Computed values

crystal, space group, system, experiment, method, remark, result
ordered PbZr₀.₅Ti₀.₅O₃, P4mm, -, -, PBE, -, ρ_calc 7.560 g/cm3; avg. NN distance rNN 2.047 Å; length of lattice vector a 5.672 Å; c-axis length 4.434 Å; shortest distance between lead and a neighbouring atom 2.534 Å
hafnium niobium oxide (Hf₃NbO₈), P4̄m2, "biaxially strained by +2% in the (001) plane, cell otherwise fixed", -, PBE, doubtful, strain energy per atom 15.90 meV per atom
Sn₆SSe₅, C2/m, -, -, PW91, -, average volume per atom 27.9 Å³ per atom
lithium carbide (LiC), Immm, -, volume 11.99 Å³/atom (diffraction), PBEsol, -, average volume per atom 11.4 Å³ per atom
barium titanium niobium oxide (Ba₂TiNbO₆), P4/mmm, "biaxially strained by +2% in the (001) plane, cell otherwise fixed", -, optB88-vdW, -, theoretical energy band gap 0.00 eV
Co5Cu, P-6m2, +1.5% biaxial strain in the (0001) plane, -, SevenNet-0 (machine-learned potential), -, average volume per atom 11.2 Å³ per atom
MgFe3Hg3O8, C2/m, -, -, PBE+U, -, highest spin moment of any atom 4.220 μ_B
SiSn, Amm2, -, -, PBE, -, length of lattice vector a 4.275 Å; unit-cell edge length b 8.579 Å; c-axis length 12.19 Å; ρ_calc 4.363 g/cm3; avg. NN distance rNN 2.577 Å
GeSSe, -, sheet, -, optB88-vdW, doubtful, VBM depth below vacuum 5.94 eV
nickel indium silicide (NiInSi), I4mm, -, -, r2SCAN+rVV10, -, density of states N(E) averaged over approximately EF ± 0.2 eV 0.513 states/eV per atom; ⟨vF⟩ 8.158 10⁵ m/s
FeNi₉ intermetallic, P6̄m2, -, -, PBE, -, theoretical energy band gap 0.00 eV
silver indium oxide (AgInO), P4/mmm, under 2.5 GPa, -, PBEsol, -, lowest Γ-point phonon frequency excluding acoustic modes (imaginary reported as negative) -135.6 1/cm
Sn3Si3C4Ge2, P3m1, -, -, LDA, doubtful: it includes the strain energy of another functional's geometry, formation energy per atom 0.36 eV per atom
Ge2Sn2S2TeSe, Pmm2, -, -, MACE-MPA-0 (machine-learned potential), -, average volume per atom 26.4 Å³ per atom
Ga₄Al₂P₅As, Pmm2, under 3 GPa, -, r2SCAN0+D4, -, theoretical energy band gap 2.87 eV
B1 scandium nitride, -, -2.25% biaxial strain parallel to (001), -, PBEsol, -, lowest Γ-point phonon frequency excluding acoustic modes (imaginary reported as negative) 250.4 1/cm
In3AlN4, Cm, -, -, PET-OMat-S (machine-learned potential), -, average volume per atom 14.6 Å³ per atom
Co4AlSiO8, F-43m, -, -, PBE, -, magnetic moment per atom 0.93 μ_B/atom
SnTaS₂Te₂, -, free-standing 2D crystal, -, r2SCAN, -, density of states N(E) averaged over approximately EF ± 0.2 eV 0.310 states/eV per atom
ordered Ta₀.₇₅Nb₀.₂₅S₂, Pmm2, +0.5% biaxial strain parallel to (010), -, optB88-vdW, doubtful, density of states N(E) averaged over approximately EF ± 0.4 eV 0.633 states/eV per atom
ordered Ta₀.₅Nb₀.₅N, P6̄, sheared by +0.75% between the [112̄0] and [11̄00] axes, -, PBEsol, -, density of states N(E) averaged over approximately EF ± 0.4 eV 0.128 states/eV per atom; strain energy per atom 0.309 meV per atom; shear stress σs 1.182 GPa
La2RuAlO6, P4/mmm, at 3 GPa, -, PBE, -, theoretical energy band gap 0.00 eV
HfPbCSn, P3m1, -, -, PBEsol, -, formation energy per atom 0.67 eV per atom
niobium cobalt iron sulfide (Nb₂CoFeS₂), Pm, -, -, PBE, -, average volume per atom 15.0 Å³ per atom